Calculated properties

| Crystal | Space group | Case | Method | Remark | Total magnetic moment per atom [Bohr magnetons per atom] | expt. |
|---|---|---|---|---|---|---|
| Zr2CrWTa4C8 | P-1 | - | DFT-PBEsol | - | 0.10 | - |
| Y5ScFe2O2 | Amm2 | - | DFT-HSE06 | doubtful: the cell isn't fully relaxed | 0.42 | - |
| cubic perovskite RbMnCl3 | - | - | PBEsol+SOC | - | 0.00 | - |
| CoPt2Pd | P4/mmm | spins up-down-up-down | OFR2 | - | 0.00 | - |
| CoZrO3 | R-3 | - | PBEsol+SOC | - | 0.60 | - |
| Mn3FePd4 | P4/mmm | - | DFT-r2SCAN | not the ground state | 2.14 | - |
| RbCaVI2Cl4 | C2 | spins alternating (001) planes | DFT-HSE06 | - | 0.00 | - |
| Cu2Sb-type MnAlGe | P4/nmm | -0.5% uniaxial strain along [100] | rev-vdW-DF2+SOC | - | 0.58 | MnAlGe (P4/nmm): net moment = 0.567 μB/atom (extrapolated to 0 K, by magnetisation measurements, on a single crystal) |
| EuNiSn3 | I4mm | +1.6% biaxial strain in the (001) plane | DFT-r2SCAN | - | 1.38 | - |
| MnFe3PtNi3 | Cm | +3.6% shear strain between [010] and [001] | DFT-r2SCAN | not the ground state | 1.91 | - |
| ErLi2Au3 | P4/mmm | on the lattice of LaLi2Au3 | PBEsol+SOC | - | 0.39 | - |
| FePdSb | P4/nmm | spins 90° spiral | DFT-HSE06 | - | 0.00 | - |
| Ru8Co | I4/mmm | on the lattice of Fe8Co | GAM | - | 0.49 | - |
| BaOsF6 | R-3m | at 5 GPa | DFT-PBEsol | - | 0.25 | - |
| CeGa | Pm-3m | - | DFT-PBEsol | doubtful | 0.29 | - |
| L12 VPd3 | - | +4.5% uniaxial strain along [001], other dimensions held | TPSS | - | 0.33 | - |